Simulation summary

CoI3 (R-3), sheet, 1 layer / GW (G0W0@r2SCAN) / computed direct gap E_g,dir 2.785 eV
Sc3RuPt2 (P4/mmm), neutral Pt vacancy, 24-atom cell, from the pure elements / LDA (remark: doubtful: it includes the strain energy of another functional's geometry) / defect formation energy 2.8 eV
Co2TeO3Cl2, 2D form / r2SCAN-L / electron affinity (EA) 6.0 eV
Zr5NbC5 (C2/m) / PBEsol / average volume per atom 13 Å3/atom
cubic Co4FeNb (F-43m, cubic), neutral cobalt-on-iron antisite (Co(Fe)), 24-atom supercell / PBEsol / mean outward displacement of first-shell atoms from the defect site -0.011 Å / largest displacement magnitude among host-lattice atoms 0.026 Å
L21 FeCo2Si, substitutional copper impurity at the cobalt site (Cu(Co)), sublattice concentration 1/16 / HSEsol / electronic density of states near the Fermi level (within about 0.4 eV) 0.162 states/eV per atom / spin polarization P close to the Fermi level 38.44 % / net spin magnetic moment per cell 46.08 μ_B / maximum site-projected spin moment 3.292 μ_B
hexagonal caesium auride oxide (Cs3AuO) (P63/mmc, hexagonal) / PBEsol / computed largest eigenvalue gap in the neighborhood of the Fermi level 1.448 eV / computed ε(lowest unoccupied) − ε(highest occupied) 1.448 eV
cubic Al8RuFe3Ti4 (P-43m, cubic) / PBEsol / hole effective mass (harmonic mean over directions) 0.850 m_0 / ΔH_mix relative to TiRuAl2 (F-43m) and TiFeAl2 (F-43m) 1.984 meV/atom
BaLaAu4 (I-4m2), (100) surface, 6.3 Å film / PBEsol (remark: doubtful) / electronic density of states near the Fermi level (within about 0.2 eV) 0.548 states/eV per atom
tetragonal Cu2RuHf3 (P4/mmm, tetragonal) / r2SCAN / electronic density of states near the Fermi level (within about 0.2 eV) 0.903 states/eV per atom
A15 SnV3, substitutional platinum impurity at the tin site (Pt(Sn)), sublattice concentration 1/8 / SOGGA / electronic density of states near the Fermi level (within about 0.4 eV) 1.283 states/eV per atom
rhombohedral LaSb5O12 (R-3m, rhombohedral) / r2SCAN / lattice constant a 7.307 Å / length of lattice vector c 16.55 Å [measured: a = 7.271, c = 16.467 Å (293 K, diffraction)]
Ni2SiO4 (Fd-3m), W substituting for Ni, 12.5% W / PBEsol (remark: doubtful: the cell isn't fully relaxed) / net spin magnetic moment per cell 12.39 μ_B / maximum site-projected spin moment 1.528 μ_B
Zr2CuAl5 (Pbam), Ta substituting for Zr, 1 in 8 / PET-OMat-S (machine-learned potential) / energy of substitution 1.1 eV
InRhBr6 (C2), sheet, 2 layers / r2SCAN+D3(BJ) (remark: doubtful) / hole effective mass (harmonic mean over directions) 2.822 m_0
V2Mn4GeSi (P4/mmm) / PBEsol / lattice constant a 3.991 Å / length of lattice vector c 5.647 Å